formula & symmetry & system & method & remark & CBM depth below vacuum [eV] & experiment \\
\hline
SrMg2Bi2 & C2/m & (110) surface, 9.0 Å film & WC & - & 3.7 & - \\
ZrSe2 & R-3m & sheet, 3 layers & HSE06+D3 & - & 5.1 & ZrSe2 (P-3m1): electron affinity = 5.02 eV ((001) face, photoemission threshold minus known band gap) \\
ordered MgSe0.25Te0.75 & R3m, rhombohedral & (11-20) surface, 4.5 Å thick & HSE06 & - & 2.8 & - \\
CdSiSb2 & - & slab model of the (110) surface, ~9 Å thick, indexed on the ordered crystal's axes, outermost Sb replaced by Bi & SG4 & - & 4.1 & - \\
SnCu2SSe2 & Cmc2_1, orthorhombic & (110) surface, 5.9 Å thick & r²SCAN+D3(BJ)-ATM & - & 4.6 & - \\
SnPbPo2 & R-3m, rhombohedral & (11-20) surface, 9.2 Å thick & PBEsol & - & 4.1 & - \\
NaRaIrH6 & F-43m & (110) surface, 8.4 Å film & HISS+SOC & doubtful: the cells may differ in a second way, such as a distortion that only some of them made, so their differences needn't come from the stated change & 1.4 & - \\
GeSbSe & C2/m, monoclinic & nanosheet, 1L & r²SCAN+D3(BJ) & - & 4.3 & - \\
GaAl2PSb2 & Imm2 & (100) surface, 10.5 Å film & vdW-DF2 & - & 4.1 & - \\
orthorhombic SiP2 & Pnma & sheet, 1 layer & EV93 & - & 3.7 & - \\
SrBeAsH & P3m1 & (11-20) surface, 9.9 Å film & HSE06 & - & 2.5 & - \\
ordered PbS0.8Te0.2 & Immm, orthorhombic & (010) surface, 12.1 Å thick & PBEsol & - & 3.5 & - \\
PtY2Te & R-3m, rhombohedral & (11-20) surface, 4.1 Å thick & HSE06 & - & 3.3 & - \\
TlNa2As & P2_1/m, monoclinic & (010) surface, 4.5 Å thick & optPBE-vdW & - & 2.3 & - \\
Pb2MgSSe2 & Imm2, orthorhombic & (100) surface, 10.2 Å thick & r2SCAN & - & 3.8 & - \\
MoSSe & R3m, rhombohedral & nanosheet, 2-layer-thick film & optB88-vdW & doubtful & 4.0 & - \\
CdNa4As2 & R-3m, rhombohedral & (11-20) surface, 10.2 Å thick & HSE06 & - & 2.9 & - \\
HgTl2GeTe4 & I-42m, tetragonal & (100) surface, 12.5 Å thick & AM05 & - & 4.3 & - \\
SnMgBaAs2 & Cmc2_1, orthorhombic & (100) surface, 9.1 Å thick & r2SCAN & - & 2.6 & - \\
InBi3Se6 & P2_1/m, monoclinic & (010) surface, 4.1 Å thick & HSE06 & - & 4.2 & - \\
wurtzite MgS & P63mc & (11-20) surface, 14.1 Å film & TASK & - & 1.0 & - \\
UO2F2 & R-3m, rhombohedral & nanosheet, 1L & SOGGA & - & 6.3 & - \\
AlAgTe2 & Pmn2_1, orthorhombic & (110) surface, 7.9 Å thick & PBEsol & doubtful: this method may have relaxed the cell to another structure than the given one & 4.2 & - \\
KN3 & R-3m, rhombohedral & (10-10) surface, 10.7 Å thick & mBEEF & - & 1.9 & - \\